First-principles data

tetragonal SiS2 by HSE06 → mean atomic volume 22.6 Å^3/atom [measured: volume = 21.34 Å³/atom (diffraction)]
IrCu15 in P-6m2 by r²SCAN → N(E) within ~0.4 eV of E_F 0.406 states/eV per atom, shear modulus (VRH average) 52.69 GPa, VRH Young's modulus 143.4 GPa, elastic constant C11 245.3 GPa, elastic constant C12 158.0 GPa, elastic constant C13 112.4 GPa
NiAg3 in I4/mmm by PBEsol → mean Fermi velocity ⟨v_F⟩ 5.660 10⁵ m/s
CoAu5 in Cmmm, on the lattice of CoPt5 by PBEsol → net magnetization 0.24 μB/atom
Mo2CrMn3 in R-3m by r²SCAN → N(E) within ~0.2 eV of E_F 1.353 states/eV per atom, shear modulus (VRH average) 95.53 GPa, VRH Young's modulus 258.7 GPa, elastic constant C11 426.3 GPa, elastic constant C12 236.0 GPa, elastic constant C13 219.0 GPa
MgLa2SiO6 in R-3 by r²SCAN → mean atomic volume 11.0 Å^3/atom
TiSn2S3Se3 in R3, +1% uniaxial strain along [11-20] by r2SCAN+D3(BJ) → mean atomic volume 23.8 Å^3/atom
V7Ge in Pm-3 by MS-PBEl → mean atomic volume 13.4 Å^3/atom
Mg4SSe2Te in Pmm2, at 2 GPa by PBEsol → unit-cell edge length a 4.187 angstrom, b 8.437 angstrom, unit cell dimension c 5.822 angstrom, volumetric mass density 3.349 g/cm³, average nearest-neighbor distance 2.508 angstrom, average Mg-site bond length (4 nearest neighbors) 2.562 angstrom
CdBr2, sheet, -1% uniaxial strain in its plane, at right angles to a shortest lattice vector by r²SCAN → strain-induced change in total energy 0.518 meV/atom, in-plane uniaxial stress (+ tensile, − compressive) -0.270 N/m
Y4Hf3Zr3O18 in Cm, at 7.5 GPa by DD-r2SCANH → calculated band gap E_g 5.32 eV
Sn3S2SeTe3 in R3 by BEEF-vdW → N(E) within ~0.2 eV of E_F 0.351 states/eV per atom
Zn5Te2SSe2 in P1, P1 order with 50% unlike pairs by r2SCANh → calculated band gap E_g 2.36 eV
Cd2HfZrN4 in P2/m by PET-MAD-S 1.6 (machine-learned potential) → mean atomic volume 12.6 Å^3/atom
AgF2 in Immm, +4.5% biaxial strain in the (010) plane, other dimensions held by vdW-DF-cx → N(E) within ~0.2 eV of E_F 0.817 states/eV per atom, mean Fermi velocity ⟨v_F⟩ 1.615 10⁵ m/s, strain-induced change in total energy 28.03 meV/atom, average in-plane stress (σ_xx + σ_yy)/2 (tensile > 0) 6.531 GPa
TiFe2Si in Fm-3m by PBEsol+DMFT → largest paramagnetic-state d-shell local moment at long times 0.034 μ_B, maximum short-time (τ = 0) d-shell moment 1.594 μ_B